DFT results

Compound, Space group, Case, measured, Functional, Remark, Result
Ag₂HfWO₆, R-3, -, -, r2SCAN, -, mean electron effective mass 0.52 m_e
Mo2TiTe6, R-3, -, -, r2SCAN+rVV10, -, density of states within about 0.2 eV of the Fermi level 0.440 states/eV per atom
BaS₂, Immm, (010) plane strained biaxially by +2.4%, unstrained BaS2 (C2/c): volume = 29.04 Å³/atom (diffraction), PBEsol, -, volume 30.1 Å³/atom
CaLaAuCu, F-43m, -, -, r2SCAN, -, "density of states within about 0.2 eV of the Fermi level 0.677 states/eV per atom; mean Fermi velocity 4.859 10⁵ m/s; Drude plasma energy (mean over directions) 4.589 eV; resistivity times mean free path, ρλ (mean over directions) 12.69 10⁻¹⁶ Ω m²"
Cd₃Sn₃Bi₂AsSb₃, Cm, -, -, PBEsol, -, bulk modulus 40 GPa
K₂Al₂Se₃Te, C2, -, -, SevenNet-0+D3(BJ) (machine-learned potential), without LO-TO splitting, highest zone-center phonon frequency 383 cm-1
CdMoN₂, P6₃mc, with the lattice vectors of ZnMoN₂, -, PBEsol, without LO-TO splitting, highest zone-center phonon frequency 984 cm-1
Ta₂V₂CN₃, Pmm2, -, -, r2SCAN, -, phonon-limited resistivity at 300 K 36.8 μΩ cm
NaNO₂, Amm2, -, "NaNO2 (rhombic, Imm2): formation enthalpy = -359 kJ/mol (298 K)", LAK, -, formation energy -0.91 eV/atom
TiRuW₂N₄, Amm2, -, -, PBEsol, -, formation energy -0.62 eV/atom
La₃SbBiAs, C2/c, 2 GPa, -, r2SCAN+SOC, -, density of states within about 0.4 eV of the Fermi level 0.169 states/eV per atom
Rh₃Al, Pm-3m, -, -, MACE-MPA-0 (machine-learned potential), -, formation energy -0.45 eV/atom